Computed values

Within DFT (r2SCAN), CsYScThTe2 in #99 is found to have a bulk modulus of 39 GPa. IrPt4 in #166 was studied in DFT (r2SCAN), where its bulk modulus equals 290 GPa. GaV3O8 in #8 was studied in r2SCAN+U+rVV10, where its bulk modulus equals 157 GPa. ScV7O19 in R-3 was studied in DFT (r2SCAN), where its bulk modulus equals 5 GPa. CsAs2S3 in #59 was studied in r2SCAN+rVV10, where its bulk modulus equals 13 GPa. Measurements on La4Ni3O8 (I4/mmm) find a bulk modulus of 134 GPa (synchrotron powder XRD in a diamond anvil cell). La4Ni3O8 in I4/mmm was studied in r2SCAN+U, where its bulk modulus equals 142 GPa. Within DFT (PBEsol), Mg2CdF6 in #162 is found to have a bulk modulus of 86 GPa. Within r2SCAN+U, Mg3MnO4 in #221 is found to have a bulk modulus of 161 GPa. Ti13Se12S14 in #164 was studied in r2SCAN+rVV10, where its bulk modulus equals 40 GPa. Mg4NiTe4 in R3m was studied in r2SCAN+rVV10, where its bulk modulus equals 41 GPa. Ni3Be2 in P4/mmm was studied in DFT (r2SCAN), where its bulk modulus equals 202 GPa. V16N17 in P1 was studied in DFT (r2SCAN), where its bulk modulus equals 331 GPa. When La2CuO4 (Cmce) is measured, the bulk modulus is 135 GPa (orthorhombic, powder, neutron diffraction). Within DFT (r2SCAN), La2CuO4 in #64 is found to have a bulk modulus of 135 GPa. Within DFT (PBEsol), TaW2Ge in #129 is found to have a bulk modulus of 231 GPa. CaHfTeO6 in #33 was studied in DFT (r2SCAN), where its bulk modulus equals 132 GPa. Au3VTe4 in P-43m was studied in r2SCAN+rVV10, where its bulk modulus equals 31 GPa. InAl3N4 in #31 was studied in DFT (r2SCAN), where its bulk modulus equals 192 GPa. In the lab, Mn2In2O7 (Fd-3m) shows a bulk modulus of 240 GPa (powder, high-pressure X-ray diffraction). Within DFT (r2SCAN), pyrochlore Mn2In2O7 is found to have a bulk modulus of 224 GPa. Within r2SCAN+rVV10, KYTiSnO6 in #14 is found to have a bulk modulus of 124 GPa. Sc2FeCo5B2 in #127 was studied in DFT (r2SCAN), where its bulk modulus equals 191 GPa. Ba2P7Br in #11 was studied in DFT (r2SCAN), where its bulk modulus equals 31 GPa. Tl2ScGaSe4 in #10 was studied in DFT (r2SCAN), where its bulk modulus equals 35 GPa. Within DFT (r2SCAN), KSr5Ni8Zn4Ge7As5 in #99 is found to have a bulk modulus of 52 GPa. Experimentally, CaSnO3 (Pnma) has a bulk modulus of 163 GPa. CaSnO3 in Pnma was studied in r2SCAN+rVV10, where its bulk modulus equals 170 GPa. BaSc8As4Se6 in Cmcm was studied in DFT (r2SCAN), where its bulk modulus equals 75 GPa. CaLa2Al2TiO9 in #158 was studied in DFT (r2SCAN), where its bulk modulus equals 198 GPa. Ag3VS4 in P-43n was studied in r2SCAN+rVV10, where its bulk modulus equals 65 GPa. CsSn9Se12S6 in P-3m1 was studied in r2SCAN+rVV10, where its bulk modulus equals 17 GPa. HfNi3 in #221 was studied in DFT (r2SCAN), where its bulk modulus equals 198 GPa. Within DFT (r2SCAN), SrIn14TcO24 in #2 is found to have a bulk modulus of 163 GPa. Cs3PS4 in #62 was studied in DFT (r2SCAN), where its bulk modulus equals 17 GPa. YNiF5 in #15 was studied in DFT (r2SCAN), where its bulk modulus equals 101 GPa.